DFT results

* Ti4MoGeSi2 (Imm2): AM05 N(E) within ~0.2 eV of E_F 0.655 states/eV per atom
* cotunnite (PbCl2) (Pnma, no. 62): WC average volume per atom 25 Å^3/atom; vs experiment: volume = 25.91 Å³/atom (diffraction)